First-principles data

At the revPBE level, HgSnN2 (mercury tin nitride) (R3m, No. 160) (under uniaxial strain of -1.2% in the [11-20] direction) shows a volume of 17.6 Å³/atom.

At the GGA-PBE level, BaNiS2 (barium nickel sulfide) (P4/nmm, No. 129) (under uniaxial strain of +1% in the [001] direction) shows a lattice constant a of 4.417 Å, a lattice constant c of 9.074 Å, a density of 4.880 g/cm³, a mean distance to the nearest neighbour of 2.533 Å, a shortest distance from Ni to its first shell of neighbours of 2.325 Å and a longest distance from Ni to its first shell of neighbours of 2.339 Å. As measured, unstrained BaNiS2 (tetragonal layered, edge-sharing NiS5 pyramids, P4/nmm) has a = 4.44, c = 8.897 Å (single crystal, single-crystal x-ray diffraction). As measured, unstrained BaNiS2 (tetragonal, P4/nmm) has a density of 4.94 g/cm³ (single crystal, directly measured density).

According to GGA-PBEsol, SrPBr (I4mm, No. 107) (at the lattice parameters of SrPCl) has a mean distance to the nearest neighbour of 2.615 Å and a mean distance from the Br site to its first shell of neighbours of 2.403 Å.

At the r²SCAN level, Mg2HfSiO6 (Cc, No. 9) (remark: doubtful) shows a hole mass (harmonic mean over directions) of 2.901 m_e.

According to revPBE, fct iron platinum has a magnetic moment of 1.62 μB/atom. Experiment gives FePt (P4/mmm) a net moment of 1.7 μB/atom.

At the GGA-PBE level, Ga5AlN6 (gallium aluminum nitride) (P3m1, No. 156) (ε_biax = -3.6% in the (10-10) plane, all other strains zero) (remark: without LO-TO splitting) shows a highest zone-center phonon of 824 cm-1.

At the GGA-PBEsol level, rock-salt magnesium monosulfide shows a formation energy of -1.49 eV/atom. Experimentally, it has a formation enthalpy of -84.39 kcal/mol (298 K).

According to PBE+D3, In2SeS (R3m, No. 160) has a shear modulus (Hill average) of 15.41 GPa, a Young's modulus (Hill average) of 39.15 GPa, an elastic constant C11 of 68.60 GPa, an elastic constant C12 of 22.41 GPa and an elastic constant C13 of 14.50 GPa.